Computed values

r2SCAN+rVV10 predicts that CdPbSe$_2$ (P$\bar{6}$m2) has a ρ of 5.736 g/cc, an average nearest-neighbor distance of 2.694 angstrom, a lattice parameter a of 4.282 angstrom, a unit cell dimension c of 17.41 angstrom and an average nearest-neighbor distance at the 3-coordinate Pb site of 2.841 angstrom.
As measured, As2Fe (Pnnm) has a density of 7.4 g/cm³ (loellingite) and a = 5.301, b = 5.986, c = 2.882 Å (diffraction, on the paper's own axes). DFT (PBE) predicts that löllingite (As$_2$Fe) has a ρ of 7.442 g/cc, an average nearest-neighbor distance of 2.362 angstrom, a lattice parameter a of 5.309 angstrom, a unit-cell edge length b of 5.992 angstrom, a unit cell dimension c of 2.886 angstrom and an average nearest-neighbor distance at the 6-coordinate Fe site of 2.376 angstrom.
When MnHfF6 (Fm-3m) is measured, the density is 4.25 g/cm³ (X-ray density, X-ray powder diffraction). DFT (PBE) gives MnHfF6 (Fm-3m) a ρ of 4.063 g/cc, an average nearest-neighbor distance of 2.027 angstrom, a lattice parameter a of 8.281 angstrom and an average nearest-neighbor distance at the 6-coordinate Mn site of 2.129 angstrom.
DFT (PBEsol) predicts that Cs$_4$PdPt (R$\bar{3}$m) has a ρ of 5.306 g/cc, an average nearest-neighbor distance of 3.456 angstrom, a lattice parameter a of 5.686 angstrom, a unit cell dimension c of 27.93 angstrom and an average distance from the Cs site to its first coordination shell of 3.703 angstrom.
DFT (PBEsol) predicts that GeLi$_2$PbSe$_4$ (I$\bar{4}$) has a ρ of 4.629 g/cc, an average nearest-neighbor distance of 2.499 angstrom, a lattice parameter a of 6.027 angstrom, a unit cell dimension c of 12.04 angstrom and an average nearest-neighbor distance at the 4-coordinate Li site of 2.604 angstrom.
DFT (PBEsol) predicts that AuPd (P63/mmc) has a ρ of 13.56 g/cc, an average nearest-neighbor distance of 2.662 angstrom, a lattice parameter a of 3.942 angstrom, a unit cell dimension c of 5.525 angstrom and an average nearest-neighbor distance at the 6-coordinate Pd site of 2.662 angstrom.
DFT (PBE) gives GeHf$_2$O$_6$ (C222) a ρ of 4.327 g/cc, an average nearest-neighbor distance of 1.844 angstrom, a lattice parameter a of 6.065 angstrom, a unit-cell edge length b of 10.15 angstrom, a unit cell dimension c of 6.551 angstrom and an average nearest-neighbor distance at the 4-coordinate Hf site of 1.953 angstrom.
DFT (PBEsol) predicts that Ge$_4$S$_3$Se (Cmmm) has a ρ of 4.921 g/cc, an average nearest-neighbor distance of 2.679 angstrom, a lattice parameter a of 7.630 angstrom, a unit-cell edge length b of 10.79 angstrom, a unit cell dimension c of 3.816 angstrom and an average nearest-neighbor distance at the 6-coordinate Ge site of 2.698 angstrom.
DFT (PBEsol) predicts that Hg$_2$Mg$_3$S$_2$Se$_3$ (R3m) has a ρ of 4.981 g/cc, an average nearest-neighbor distance of 2.529 angstrom, a lattice parameter a of 4.186 angstrom, a unit cell dimension c of 51.07 angstrom and an average nearest-neighbor distance at the 4-coordinate Mg site of 2.542 angstrom.
DFT (PBEsol) predicts that Mg4SnSeTe4 (R3m) has a ρ of 5.170 g/cc, an average nearest-neighbor distance of 2.918 angstrom, a lattice parameter a of 4.182 angstrom, a unit cell dimension c of 51.24 angstrom and an average nearest-neighbor distance at the 6-coordinate Mg site of 2.935 angstrom.
DFT-LDA predicts that CSn (R$\bar{3}$m) has a ρ of 6.750 g/cc, an average nearest-neighbor distance of 1.862 angstrom, a lattice parameter a of 3.509 angstrom, a unit cell dimension c of 18.09 angstrom and an average nearest-neighbor distance at the 3-coordinate Sn site of 2.197 angstrom.
DFT (PBEsol) gives GeO$_8$Si$_3$ (C2) a ρ of 2.711 g/cc, an average nearest-neighbor distance of 1.644 angstrom, a lattice parameter a of 7.080 angstrom, a unit-cell edge length b of 7.071 angstrom, a unit cell dimension c of 6.971 angstrom and a β (conventional cell) of 90.28 °.
r2SCAN meta-GGA predicts that Ru$_5$Ta$_4$Ti (P4/mmm) has a ρ of 13.67 g/cc, an average nearest-neighbor distance of 2.708 angstrom, a lattice parameter a of 3.057 angstrom, a unit cell dimension c of 16.59 angstrom and an average nearest-neighbor distance at the 14-coordinate Ta site of 2.919 angstrom.
DFT (PBE) predicts that Al$_3$CuO$_8$Sc$_2$ (P1) has a ρ of 3.938 g/cc, an average nearest-neighbor distance of 1.871 angstrom, a lattice parameter a of 3.220 angstrom, a unit-cell edge length b of 5.666 angstrom, a unit cell dimension c of 8.536 angstrom and an average nearest-neighbor distance at the 6-coordinate Sc site of 2.142 angstrom.
DFT (PBE) gives AlGa3O6 (Cm) a ρ of 5.162 g/cc, an average nearest-neighbor distance of 1.852 angstrom, a lattice parameter a of 12.37 angstrom, a unit-cell edge length b of 3.053 angstrom, a unit cell dimension c of 5.821 angstrom and a β (conventional cell) of 103.5 °.
rev-vdW-DF2 gives Ge$_3$Se$_4$Sn (Cm) a ρ of 5.526 g/cc, an average nearest-neighbor distance of 2.612 angstrom, a lattice parameter a of 8.887 angstrom, a unit-cell edge length b of 7.917 angstrom, a unit cell dimension c of 11.99 angstrom and a β (conventional cell) of 111.7 °.
PBE+D3(BJ) predicts that F$_4$H$_4$InN (I4/mcm) has a ρ of 3.194 g/cc, an average nearest-neighbor distance of 1.553 angstrom, a lattice parameter a of 5.669 angstrom, a unit cell dimension c of 13.52 angstrom and an average nearest-neighbor distance at the 6-coordinate In site of 2.092 angstrom.
DFT (PBE) gives Co$_3$Rh (Cmmm) a ρ of 9.752 g/cc, an average nearest-neighbor distance of 2.558 angstrom, a lattice parameter a of 5.135 angstrom, a unit-cell edge length b of 7.189 angstrom, a unit cell dimension c of 2.580 angstrom and an average nearest-neighbor distance at the 12-coordinate Rh site of 2.563 angstrom.
Experiment gives NNb (hexagonal) a density of 8.43 g/cm³. DFT (PBE) gives NNb (P6$_3$mc) a ρ of 6.713 g/cc, an average nearest-neighbor distance of 1.983 angstrom, a lattice parameter a of 3.188 angstrom, a unit cell dimension c of 6.009 angstrom and a minimum nearest-neighbour distance for Nb of 1.983 angstrom.
DFT (PBE) gives GeO$_4$Zr (Cmmm) a ρ of 5.524 g/cc, an average nearest-neighbor distance of 1.957 angstrom, a lattice parameter a of 6.589 angstrom, a unit-cell edge length b of 6.742 angstrom, a unit cell dimension c of 3.084 angstrom and an average nearest-neighbor distance at the 6-coordinate Zr site of 2.095 angstrom.
DFT (PBE) predicts that IrO$_6$PdSr$_2$ (I4/m) (remark: doubtful) has a ρ of 7.112 g/cc, a unit cell dimension c of 9.119 angstrom and an average nearest-neighbor distance at the 6-coordinate Pd site of 2.219 angstrom.
DFT (PBEsol) predicts that BaCdCuPd (F$\bar{4}$3m) has a ρ of 7.829 g/cc, an average nearest-neighbor distance of 3.069 angstrom, a lattice parameter a of 7.088 angstrom and an average nearest-neighbor distance at the 8-coordinate Ba site of 3.069 angstrom.
DFT (PBE) predicts that HfN$_2$V (P$\bar{6}$m2) has a ρ of 10.46 g/cc, an average nearest-neighbor distance of 2.146 angstrom, a lattice parameter a of 2.968 angstrom, a unit cell dimension c of 5.355 angstrom and an average nearest-neighbor distance at the 6-coordinate V site of 2.116 angstrom.
DFT (PBEsol) gives CaNa$_2$O$_4$Zr (P1) a ρ of 3.876 g/cc, an average nearest-neighbor distance of 2.185 angstrom, a lattice parameter a of 6.570 angstrom, a unit-cell edge length b of 7.451 angstrom and a unit cell dimension c of 7.452 angstrom.